At the PET-OMAD-S (machine-learned potential) level, Cd₂ZnSeTe₂ (P3m1, trigonal) shows a heat of formation of -0.42 eV atom⁻¹.
According to DFT-LDA, an In_Sn center in gamma-tin difluoride (1 of 8 replaced) (remark: doubtful: it includes the strain energy of another functional's geometry) has a ΔE_sub of 0.88 eV.
According to GGA-PBE, CaZrSi₂(010) (Amm2, orthorhombic) (film thickness 4.1 Å) (remark: doubtful) has a DOS at E_F of 1.004 states/eV per atom.
At the r²SCAN level, a v_Sn (q = 0) center in α-elemental tin (32-atom supercell) shows an average displacement of first-nearest-neighbor atoms away from the defect site of -0.523 Å and a maximum change in position of a host atom of 0.523 Å.
At the DFT-LDA level, a Br_S center (site 1 of 3) in Mo₄S₃Te₅ (Pm, monoclinic) (1 of 6 replaced) (remark: doubtful: it includes the strain energy of another functional's geometry) shows a ΔE_sub of 1.27 eV.
According to GGA-PBE, a (001) film of HfNi4As2 (about 8 Å thick (on the ordered crystal's own axes)) has a calculated band-gap energy of 0.00 eV.
At the rev-vdW-DF2 level, Ca₁₂N₄As₃P (Pm, monoclinic) shows a m_e* of 0.37 m0.
According to GGA-PBEsol, hcp elemental ruthenium(0001) (P6₃/mmc, hexagonal) (film thickness 10.6 Å) has a surface energy σ of 3.08 J/m².
According to GGA-PBEsol, the (001) surface of Co (Fm-3m) (5.2 Å film) has a mean NN distance of 2.423 Å, a separation of the film's two opposite outermost atomic planes of 3.382 Å and a shortest interatomic distance d_min of 2.423 Å.
At the PBE+D3(BJ)+SOC level, AlIn2GaP3As (Cm) (remark: doubtful: it includes the strain energy of another functional's geometry) shows a heat of formation of -0.30 eV atom⁻¹.
At the PBE+D4 level, a nanosheet of lanthanum tritelluride (Cmcm, orthorhombic) (2L) shows a work function φ of 4.96 eV. Experimentally, LaTe3 (Cmcm) has a work function of 4.7 eV (film, 20 nm, (010) face, Kelvin probe force microscopy immediately after exfoliation).
At the r²SCAN level, ferroelectric lithium metaniobate (R3c, rhombohedral) shows a volume of 10.6 Å³ per atom. Experiment gives LiNbO3 (R3c) a volume of 10.62 Å³/atom (diffraction).
At the GGA-PBEsol level, Ti₂Co₄AgAl(100) (Cmmm, orthorhombic) (film thickness 15.1 Å) shows a work function φ of 4.55 eV.
At the GGA-PBEsol level, ZnAl2Se4 (I-4) shows a volume of 23.6 Å³ per atom. As measured, it has a volume of 23.58 Å³/atom (diffraction).
According to HSE06@PBE, HfMoN₂O₂(110) (C2/m, monoclinic) (film thickness 7.5 Å) (remark: doubtful: the cells may differ in a second way, such as a distortion that only some of them made, so their differences needn't come from the stated change) has a calculated minimum direct band gap of 3.221 eV.
According to r²SCAN, RhCoNiAl₃ (Immm, orthorhombic) has a DOS near E_F (about ±0.4 eV) of 0.329 states/eV per atom, a spin polarisation near the Fermi level of 16.59 % and a largest local spin magnetic moment μ_spin of 1.089 μB.